DFT results

- cubic Co3S4 (cobalt(II,III) sulfide) in Fd-3m, no. 227: BEEF-vdW volume per atom 15 Å^3/atom; vs expt.: volume = 14.91 Å³/atom (diffraction)
- euclase (BeAlSiO4(OH)): r2SCAN+D3 volume per atom 9 Å^3/atom; vs expt.: volume = 8.67 Å³/atom (diffraction)
- gamma′-tetrairon mononitride in Pm-3m, no. 221: MACE-MPA-0 (a learned potential that was trained on PBE), at its own relaxed structure and not DFT's formation enthalpy 0.0 eV per atom; vs expt.: formation enthalpy = -12 kJ/mol (powder, 298 K, oxide-melt solution calorimetry)
- tetragonal YbVO4 (ytterbium vanadate) in I41/amd, no. 141: BEEF-vdW net spin moment 0.2 μ_B/atom
- rutile TiO2 in P42/mnm: revPBE+D3 c33 478 GPa, c44 118 GPa, c66 229 GPa; vs expt.: C33 = 480 GPa (rutile, 298 K), C44 = 124 GPa, C66 = 192 GPa
- tetragonal ZrO2 (zirconium(IV) oxide) in P42/nmc, no. 137: HSE06 ε_inf 4.74; vs expt.: electronic permittivity = 4.9 (tetragonal, orientation average)
- gamma-indium(II) selenide: revPBE (remark: it relaxed far from the starting structure) theoretical smallest valence-to-conduction band separation at the same k-point 1.26 eV; vs expt.: smallest direct gap = 1.35 eV (rhombohedral)
- orthorhombic Pd(IO3)2 (palladium(II) iodate) in Pbca, no. 61: r2SCAN0 volume per atom 15 Å^3/atom; vs expt.: volume = 14.76 Å³/atom (293 K, diffraction)
- YAlO3 in Pnma: r2SCAN+rVV10 c33 394 GPa, c44 149 GPa, c66 172 GPa
- hexagonal Mg3Cd in P63/mmc, no. 194: BEEF-vdW formation enthalpy -0.1 eV per atom; vs expt.: formation enthalpy = -22.6 kJ/mol for Mg3Cd (298 K)
- Fe2BP3O12 in P63/m: PBE+D3 (remark: D3 may have made this false) formation enthalpy -2.0 eV per atom
- SbAs in R3m: PBE0 a-axis lattice constant 4.029 Å, cell length c 11.279 Å; vs expt.: a = 4.066, c = 10.889 Å (single crystal, 295 K, single-crystal X-ray diffraction)
- AlB2-type ZrB2 in P6/mmm: SCAN a-axis lattice constant 3.162 Å, cell length c 3.553 Å; vs expt.: a = 3.17, c = 3.53 Å
- Nb2CAs MAX phase in P63/mmc, no. 194: HSE06+D3 (remark: the same as without the splitting, since it is a metal in HSE06+D3) ω_max(Γ) with LO-TO splitting 665 cm-1
- rhombohedral Na2Mg(CO3)2 in R-3, no. 148: B3LYP, Reuss's bound, as under hydrostatic pressure bulk elastic modulus 64 GPa; vs expt.: bulk modulus = 68.6 GPa (single crystal, synchrotron single-crystal XRD in a diamond-anvil cell)
- half-Heusler MnNiSb in F-43m: PBE+U speed of sound for longitudinal waves 4.55 km/s, v_T 2.46 km/s, Debye temperature 310 K; vs expt.: Debye temperature = 312 K (bulk, from wave vector dependent scattering, inelastic neutron scattering)
- ZnTe (zinc telluride): PBE0 modulus of elasticity in shear (isotropic) 24.6 GPa, Young's modulus (isotropic average) 63.0 GPa, aggregate Poisson's ratio 0.281, c11 69.6 GPa, c12 37.2 GPa, c13 37.2 GPa; vs expt.: shear modulus = 23.4 GPa, Young's modulus = 61.1 GPa, Poisson's ratio = 0.3, C11 = 71.34 GPa (cubic, single crystal, 298 K, constant E), C12 = 40.78 GPa (cubic, single crystal, 298 K)
- Heusler Ni2TiGa in Fm-3m, no. 225: PBE+D3 a-axis lattice constant 5.819 Å; vs expt.: a = 5.88 Å (diffraction)
- delta-diyttrium trisulfide: revPBE+D3 a-axis lattice constant 10.097 Å, b-axis length 3.962 Å, cell length c 17.382 Å, β 98.72 °
- cubic silicon hexaboride: LAK formation enthalpy 0.6 eV per atom; vs expt.: SiB6 (phase not stated): formation enthalpy = -122 kJ/mol
- tetragonal bismuth(III) oxybromide: LAK theoretical E_gap 2.8 eV; vs expt.: band gap = 2.92 eV (experimental value quoted from Springer Materials)
- tetragonal HfAu2 in I4/mmm, no. 139: vdW-DF3-opt2 a-axis lattice constant 3.545 Å, cell length c 8.716 Å; vs expt.: a = 3.527, c = 8.663 Å (MoSi2 type)
- SrGa2S4 in Fddd: PBE+D3 formation enthalpy -1.2 eV per atom
- cubic Cd4As2I3 in Pa-3, no. 205: RPBE a-axis lattice constant 13.576 Å; vs expt.: a = 12.993 Å (diffraction)